At the GGA-PBE level, Bi2LiNaO6 (space group R3) (remark: doubtful) shows a hole mass (harmonic mean over directions) of 5.162 m_e.

According to GGA-PBE, CdMgGe2O4 (space group Pm) has an energy of formation of -1.4 eV per atom.

At the SevenNet-l3i5 (machine-learned potential) level, Al3YLa2O9 (space group P-3m1) shows an energy of formation of -3.3 eV per atom.

At the GGA-PBEsol level, ZrSc2SrO6 (space group I-42m) shows an energy of formation of -3.3 eV per atom.

According to rev-vdW-DF2, PbBrI (space group R3m) (+1.2% biaxial strain in the (0001) plane) has an energy relative to the unstrained cell of 0.835 meV/atom and a mean in-plane stress, positive in tension of 0.298 GPa.

At the LAK level, Tl2EuNa (space group P4/mmm) (remark: doubtful) shows a mean Fermi velocity of 5.487 10⁵ m/s and a spin polarisation near the Fermi level of -0.54 %.

At the GFN1-xTB (tight binding) level, a two-dimensional (2D) nanosheet of MoS2 (+1.5% biaxial strain in its plane) shows a computed smallest direct gap of 1.246 eV.

At the HSE06 level, orthorhombic LaBO3 shows a computed band gap of 6.8 eV.

According to HSEsol, a two-dimensional (2D) nanosheet of SnTi3S8 has a computed band gap of 0.4 eV.

According to GGA-PBE, VTiO3 (space group R3c) (+2% biaxial strain in the (10-10) plane) has a largest spin moment on one atom of 1.841 μB, an energy relative to the unstrained cell of 7.587 meV/atom and a mean in-plane stress, positive in tension of 6.111 GPa.

According to r²SCAN, CrNiO4 (space group Cmcm) has a net moment of 0.3 μB per atom.

At the GGA-PBE level, MnVHf (space group Imma) (+1% uniaxial strain along [001]) shows a lattice constant a of 5.021 Å, a lattice constant b of 5.112 Å, a lattice constant c of 7.126 Å, a density of 10.33 g/cm³, a mean distance to the nearest neighbour of 2.658 Å and a shortest distance from Hf to its first shell of neighbours of 2.936 Å.

According to GGA-PBE, Fe3SSe2 (space group P3m1) has a volume of 20 Å³ per atom.

At the PET-OMat-S (machine-learned potential) level, PdMn3 (space group P-6m2) (remark: without LO-TO splitting) shows a top optical phonon of 258 cm⁻¹.

At the GGA-PBE level, SrPd2As2 (space group P4/mmm) shows a computed band gap of 0.0 eV. Experiment gives SrPd2As2 (I4/mmm) a band gap of 0 eV (a metal, no gap).

According to GGA-PBEsol, PbSi4C5 (space group I-4) has a computed band gap of 1.8 eV.

At the r²SCAN level, Ni5Cu3In4 (space group P3m1) (+2% uniaxial strain along [0001]) shows a density of states within about 0.4 eV of the Fermi level of 0.524 states/eV per atom.

At the LDA level, antifluorite Na2Se (space group Fm-3m) (+2% biaxial strain in the (110) plane, other dimensions held) (remark: doubtful) shows a hole mass (harmonic mean over directions) of 0.701 m_e.

At the PBE+D3(BJ) level, ZnPbSiS4 (space group R3m) (-0.5% biaxial strain in the (0001) plane) shows a volume of 22 Å³ per atom.

According to GGA-PBE, t-ZrO2 has a computed smallest direct gap of 4.158 eV. As measured, ZrO2 (tetragonal, P42/nmc) has a smallest direct gap of 5.87 eV (film, nanostructure, 5 nm layers in Al2O3 nanolaminate, Al2O3 absorption subtracted, optical transmission and reflection).

According to GGA-PBEsol, Al2ZnS4 (space group Fd-3m) has a density of 3.313 g/cm³, a mean distance to the nearest neighbour of 2.343 Å, a lattice constant a of 9.976 Å and a mean distance from the Al site to its 6 nearest neighbours of 2.406 Å. Experiment gives it a density of 3.3 g/cm³ (spinel, experimental density) and a = 9.988 Å (spinel, low-temperature form).

At the GGA-PBEsol level, GaScN2 (space group R-3m) shows an elastic constant C33 of 427.8 GPa and an elastic constant C44 of 83.39 GPa.

According to PET-OMAD-S (machine-learned potential), CaHI (space group P63/mmc) has an energy of formation of -1.2 eV per atom.

According to GGA-PBEsol, CuRb2SbCl6 (space group P-3m1) (at 1.5 GPa) has a volume of 25 Å³ per atom.